Computed values

DFT-LDA predicts that Al2PSb in P3m1 (at 2 GPa) has a computed direct band gap of 0.260 eV.
DFT (PBEsol) gives BeCN₂ in I4̄2d, no. 122 (under 3 GPa pressure) a computed direct band gap of 4.267 eV.
HSE06 hybrid DFT predicts that Ba₂MgF₆ in I4/mmm, no. 139 (biaxially strained by +1.5% in the (001) plane) has a computed direct band gap of 9.070 eV.
HSE06 hybrid DFT predicts that CaSrSTe in R3m, no. 160 has a computed direct band gap of 3.147 eV and a hole conductivity effective mass (directional harmonic mean) of 0.423 m_0.
MS0 predicts that HfSi₂C₃ in P3m1, no. 156 has a computed direct band gap of 1.397 eV.
rev-vdW-DF2 predicts that MgCd₂Zn₃Te₆ in Pmm2, no. 25 has a computed direct band gap of 0.953 eV.
HSE06 hybrid DFT predicts that Li₂HgSiS₃Te in Cm, no. 8 has a computed direct band gap of 2.278 eV.
HSE06 hybrid DFT gives Na2SrI4 in C2/m a computed direct band gap of 4.658 eV.
HSE06 hybrid DFT gives Ba₂Nb₂O₇ in C2/m, no. 12 a computed direct band gap of 5.910 eV.
DFT (PBEsol) predicts that orthorhombic LaScO₃ (+2.4% strain along [010], no Poisson relaxation) has a computed direct band gap of 3.905 eV. When unstrained LaScO3 (Pnma) is measured, the band gap is 6.0 eV (onset of optical conductivity).
r²SCAN+rVV10 gives RbKZn₂P₂ in P3̄m1, no. 164 a computed direct band gap of 1.223 eV.
mBJ predicts that NaAg₃HfS₄ in P4̄3m, no. 215 (shear strain of +3.38% between the [001] and [110] directions) has a computed direct band gap of 3.098 eV.
optB88-vdW predicts that Ba₂Sr₂Ti₂Te₇Se in P1, no. 1 (under 2 GPa pressure) has a computed direct band gap of 0.887 eV.
HSE06 hybrid DFT gives KCdCl₂Br in P4/mmm, no. 123 a computed direct band gap of 3.353 eV and a hole conductivity effective mass (directional harmonic mean) of 0.544 m_0.
WC predicts that Mg₂ZnO₃ in Immm, no. 71 has a computed direct band gap of 3.579 eV.
r2SCAN meta-GGA gives Cs₄Sn₃PbSb₄ in P3m1, no. 156 a computed direct band gap of 0.531 eV.
HSE06 hybrid DFT predicts that Na2AgTlBr3Cl3 in P1 (remark: doubtful: the cell may not be fully relaxed) has a computed direct band gap of 1.525 eV.
DFT-LDA predicts that ordered In₀.₅Al₀.₅P in P3m1, no. 156 (biaxially strained by +3% in the (0001) plane) has a computed direct band gap of 1.248 eV. Experiment gives In0.5Al0.5P (zincblende random alloy, F-43m) a smallest direct gap of 2.6 eV (film, low-temperature optical absorption).
HSE06 hybrid DFT gives CsBrF₂ in R3̄m, no. 166 (biaxially strained by +0.75% in the (0001) plane) a computed direct band gap of 4.897 eV.
HSE06 hybrid DFT predicts that MgIn₂Se₄ in P4̄2m, no. 111 has a computed direct band gap of 2.034 eV.
HSE06 hybrid DFT predicts that CsCuC2 in P42/mmc (+1.5% uniaxial strain along [110]) has a computed direct band gap of 2.858 eV.
DD-RSH-CAM predicts that Sr₃OTe₂ in P3̄m1, no. 164 has a computed direct band gap of 2.581 eV.
DFT-LDA predicts that MgCdZn₂Se₄ in Pmm2, no. 25 has a computed direct band gap of 1.023 eV.
r²SCANh+SOC gives In2Ga2AlAs5 in I-4m2 (-0.8% biaxial strain in the (001) plane) a computed direct band gap of 1.182 eV, an E_strain of 1.071 meV/atom and a direction-averaged in-plane stress σip (positive for tension) of -0.874 GPa.
DD-RSH-CAM gives Mg₃N₂ in R3̄c, no. 167 (under 16 GPa pressure) a computed direct band gap of 3.322 eV. Experiment gives Mg3N2 (Ia-3) at ambient pressure a band gap of 2.8 eV.
DD-RSH-CAM predicts that ordered MgSe₀.₅Te₀.₅ in I4̄2d, no. 122 (under 6 GPa pressure) has a computed direct band gap of 4.036 eV.
HSE06 hybrid DFT gives Cd2HgZn3S6 in P3m1 a computed direct band gap of 1.885 eV.
evGW@r²SCAN gives BaHfBi₂O₈ in C2/m, no. 12 a computed direct band gap of 2.458 eV.
HSE06 hybrid DFT predicts that ordered Sn₀.₂₅Ge₀.₇₅S in Pm, no. 6 (same cell size and shape as SnGe₃Se₄) has a computed direct band gap of 2.102 eV. Measurements on Sn0.25Ge0.75S (Pnma) find a smallest direct gap of 1.43 eV (nanostructure, diffuse reflectance).
r²SCANh gives ordered Sc₀.₈Al₀.₂N in Immm, no. 71 a computed direct band gap of 1.823 eV.
revM11 predicts that CdZnSnO₄ in Imma, no. 74 has a computed direct band gap of 7.726 eV.
r²SCAN0 predicts that cubic KTaO₃ (shear strain of +2.4% between the [110] and [001] directions) has a computed direct band gap of 5.152 eV. Experimentally, unstrained KTaO3 (Pm-3m) has a smallest direct gap of 4.15 eV (295 K, spectroscopic ellipsometry).